First-principles data

1. NaAg₃H₄ (Pmmm): DFT (PBE) density of states within about 0.2 eV of the Fermi level 0.074 states/eV per atom
2. Zn₃In₂S₆ (P3m1), biaxial ε_∥ = +3.6%, (0001) plane: PBE+D3 volume 22 Å³/atom [experiment: unstrained Zn3In2S6 (P3m1): volume 22.29 Å³/atom (diffraction)]
3. SnGeSb4Te8, sheet, +1% uniaxial strain along a shortest lattice vector: rev-vdW-DF2 ionization potential 4.8 eV
4. InPbO₂ (P4/mmm): revPBE+D3(BJ) volume 17 Å³/atom
5. GeSSe (P3m1): MACE-MPA-0+D3(BJ) (machine-learned potential) shear modulus (Hill average) 18.82 GPa, Young's modulus (Hill average) 49.36 GPa, elastic constant C11 127.4 GPa, elastic constant C12 53.95 GPa, elastic constant C13 13.74 GPa, elastic constant C33 44.81 GPa
6. Cd2SSe (Pmc21), Pmc21 order with 25% unlike pairs: HSEsol (remark: doubtful: it includes the strain energy of another functional's geometry) energy relative to the Pm order 1.375 meV/atom
7. GeSi₂N₄ (Imma), +1.2% [100] uniaxial strain: CHGNet 0.3.0 (machine-learned potential) energy relative to the unstrained cell 1.250 meV/atom, uniaxial stress, positive in tension 3.830 GPa
8. Re2SeTe3 (P3m1): r2SCAN meta-GGA density of states within about 0.2 eV of the Fermi level 0.459 states/eV per atom, spin polarisation near the Fermi level 65.73 %
9. TlInBi2 (P4/mmm): PET-OMAD-S (machine-learned potential) bulk modulus 44 GPa
10. Cd8S7Se (P3m1): DFT (PBE) volume 26 Å³/atom
11. In₃AlN₄ (Pm): GFN1-xTB (tight binding) elastic Debye temperature 317.9 K
12. LiPt₄Au₂Cd (Pmmm), biaxial ε_∥ = +1.2%, (001) plane: DFT (PBE) calculated band gap 0.0 eV